- YMg4Eu3 (P4/mmm, no. 123): DFT-PBEsol magnetization M 2.7 μ_B/atom
- Ag4Sr (I4/mmm, no. 139), +0.8% equibiaxial strain in (100): PET-MAD-S 1.6 (machine-learned potential) ΔE vs. the undeformed cell 0.474 meV atom⁻¹, mean in-plane stress σ_∥ (positive = tensile) 0.383 GPa
- Pb2BaCs2Te4 (C2/m, no. 12), +3.6% shear deformation between [001] and [010]: evGW0@r2SCAN theoretical energy band gap 1.6 eV
- AgIr5 (P4/mmm, no. 123): PET-OMAD-S (machine-learned potential) elastic modulus C44 139.7 GPa, ν_H 0.265, isotropic aggregate V_P 4.924 km/s, transverse sound velocity v_t of the polycrystalline aggregate 2.785 km/s, Θ_D (elastic) 378.3 K
- MgSr2Se3 (P-3m1, no. 164): DD-PBE0 theoretical energy band gap 3.2 eV
- Ni2PtCo2Mn3 (Fmm2, no. 42): PBEsol+DMFT largest paramagnetic-state d-shell local moment at long times 3.174 Bohr magnetons, maximum short-time (τ = 0) d-shell moment 3.422 Bohr magnetons
- Bi2Te3 (bismuth telluride) (R-3m, no. 166), at 1 gigapascals: DFT-r2SCAN unit-cell edge length a 4.408 Å, lattice parameter c 29.33 Å, volumetric mass density 8.081 g/cc, mean nearest-neighbour distance 3.134 Å, shortest Bi–neighbor distance in the first coordination shell 3.107 Å, distance from bismuth to the furthest atom in its first coordination sphere 3.360 Å; vs expt.: Bi2Te3 (R-3m) at ambient pressure: density = 7.5 g/cm³ (solid at its melting point); Bi2Te3 (tetradymite, R-3m) at ambient pressure: a = 4.38, c = 30.45 Å (298 K)
- ZnCo2Lu3 (P4/mmm, no. 123), lattice parameters set to Y3Co2Zn values: DFT-PBEsol K_0 65 GPa
- ordered Hf0.5Ti0.5SiO4 (P3, no. 143): MACE-MPA-0 (machine-learned potential) mean atomic volume 21 A^3/atom
- HfZr2S2Se4 (P3m1, no. 156), -0.75% equibiaxial strain in (0001): rVV10 theoretical smallest direct gap 0.857 eV
- CuCoAs (P4/nmm, no. 129): MACE-MPA-0 (machine-learned potential) lowest optical phonon frequency at Γ (imaginary shown as negative) 50.79 cm^-1
- Mg2SnSiN4 (I-42m): DFT-HSE06 theoretical smallest direct gap 3.264 eV, hole conductivity effective mass (directional harmonic mean) 1.319 m0
- Kr (Fm-3m): r2SCAN+D3(BJ) optical absorption threshold at 10 per micron 8.714 eV, spectral reflectance at 589 nm 3.400 %, real refractive index (589 nm) 1.452, extinction coefficient at 589 nm 0.000, real refractive index (193 nm) 1.564, extinction coefficient at 193 nm 0.000; vs expt.: Kr (solid, Fm-3m): refractive index = 1.346 (at 546.1 nm, solid at the triple point)
- RbF5 (I41/amd, no. 141), lattice parameters set to KF5 values: HLE17 (remark: doubtful) hole conductivity effective mass (directional harmonic mean) 0.490 m0
- Zr2Nb3Te4 (Cm): DFT-PBEsol theoretical energy band gap 0.0 eV
- BaPb2Te3 (P-3m1), +0.5% biaxial strain in the (0001) plane: MACE-MPA-0 (machine-learned potential) mean atomic volume 39 A^3/atom
- V2TiZr2N5 (R3m), +0.75% uniaxial strain along [0001]: DFT-r2SCAN mean strain normal to the load axis -0.272 %
- Sn2FeBa3O9 (P-3m1, no. 164), at 5 gigapascals: PBEsol+SOC electronic DOS in a window of about ±0.4 eV centered on the Fermi energy 0.173 states/eV per atom, magnitude of the largest atomic orbital magnetic moment 0.012 Bohr magnetons
- TiTaS2Se2, two-dimensional (2D) nanosheet: MS2 (remark: doubtful) E_vac − E_F 5.8 eV
- D022 VPt3 (I4/mmm), spins alternating (110) planes: TM magnetization M 0.0 μ_B/atom; vs expt.: VPt3 (I4/mmm): saturation moment per atom = 0.025 μB (4.2 K, high-field magnetization to 150 kOe)
- Zn3Co2Mn (Cmmm, no. 65), -0.5% equibiaxial strain in (001): DFT-PBEsol distance from cobalt to the furthest atom in its first coordination sphere 2.579 Å, out-of-plane strain normal to (001) 0.717 %
- AlRu6 (R-3, no. 148): DFT-r2SCAN formation energy per atom 0.2 eV per atom
- ordered Mg0.5Zn1.5BeTe3 (P3m1, no. 156): DFT-PBEsol theoretical energy band gap 1.6 eV
- AlSBr (P21/m, no. 11): r2SCAN+D3(BJ) polycrystalline shear modulus in the Voigt-Reuss-Hill approximation 8.49 GPa, isotropic Young's modulus in the Voigt–Reuss–Hill (VRH) scheme 21.49 GPa, ν_H 0.265